formula  symmetry  case  method  calculated band gap [eV]  measured
MgGe4O9  C2  -  HISS  6.0  -
CS2  C2/c, monoclinic  -  M06-SX  4.0  -
LiInS2  R-3m  -  LDA  1.5  LiInS2 (orthorhombic wurtzite-type (beta-NaFeO2 type), Pna21): band gap = 3.57 eV (single crystal, 300 K, optical absorption edge)
AlPtZr  P63/mmc, hexagonal  -  HSE06  0.0  -
CrMgBa2O6  Fm-3m, cubic  -  M06-SX  1.9  -
Pb2O3  P21/c, monoclinic  +3% [100] uniaxial strain  DD-RSH-CAM  2.3  -
GaTe  Cm  -  HSE06+D3(BJ)  0.7  GaTe (layered, C2/m): band gap = 1.8 eV (0 K)
MgSeO4  I-4, tetragonal  -  HSEsol  6.3  -
Ga2In2As3Sb  Fmm2  -  LDA  0.0  -
CdI2-type ZrTe2  -  +4.5% axial strain along [1-100] at fixed cross-section  HSE06+D3(BJ)  0.0  -
YCu2ScO4  P-3m1, trigonal  cell parameters taken from ScCu2InO4  LDA  2.4  -
ordered Ge0.25Si0.75  P-4m2, tetragonal  +1.6% [100] uniaxial strain  LDA  0.2  -